Calculated properties

## monoclinic Nb6Pt3CuNi2 (C2/m), P = 10 GPa
r2SCAN+SOC results
density of states N(E) averaged over approximately E_F ± 0.4 eV: 0.609 states/eV per atom

## monoclinic InSb3STe5 (Pm), keeping the BiSb3STe5 lattice
r2SCAN+D3(BJ) results
calculated direct gap E_g,dir: 0.669 eV

## orthorhombic La2Co2Al (Immm)
HSE06 hybrid DFT results
lowest Γ-point phonon frequency excluding acoustic modes (imaginary reported as negative): 70.44 cm^-1

## tetragonal Mg3Pt2In (P4/mmm)
r2SCAN+SOC results
volume: 17.7 A^3/atom

## TiRuAl2 (P-6m2)
r2SCAN meta-GGA results
elastic constant C13: 98.54 GPa
elastic constant C33: 289.7 GPa
elastic constant C44: 114.2 GPa
ν_VRH: 0.246
aggregate compressional wave velocity V_P: 6.982 km s⁻¹
speed of sound (shear waves, polycrystal): 4.051 km s⁻¹

## hexagonal EuAgBi (P63mc)
mBEEF results
density of states N(E) averaged over approximately E_F ± 0.2 eV: 0.153 states/eV per atom
DOS spin polarization near E_F: 93.78 %
maximum site-projected spin moment: 6.751 μB

## trigonal Ca2YS3 (P-3m1), +3% strain along [0001], no Poisson relaxation
DFT-LDA results
calculated bandgap energy: 0.00 eV

## tetragonal GeSi3 (I-42d), uniaxially strained by +3% along [100]
DFT (PBEsol) results
remark: without LO-TO splitting
highest phonon wavenumber at q = 0 (without LO–TO splitting): 483 cm^-1
lab value: Si0.75Ge0.25 (diamond-type random alloy, Fd-3m): highest zone-centre phonon 502 cm⁻¹ (film, 300 K, Raman scattering)

## LaScGa2 (P4/mmm), -1% uniaxial strain along [001]
r2SCAN meta-GGA results
lowest Γ-point phonon frequency excluding acoustic modes (imaginary reported as negative): 83.42 cm^-1

## orthorhombic Ca2MgAsSb (Cmc21)
DFT-LDA results
formation energy from the elements: -1.03 eV/atom

## monoclinic SiGe9 (Cm)
r2SCAN meta-GGA results
reciprocal of the direction-averaged inverse hole effective mass: 0.076 mₑ

## cubic CsMgCl3 (Pm-3m), keeping the CsCdCl3 lattice
HSE06 hybrid DFT results
calculated direct gap E_g,dir: 5.126 eV
lab value: unstrained CsMgCl3 (P63/mmc): band gap 8.5 eV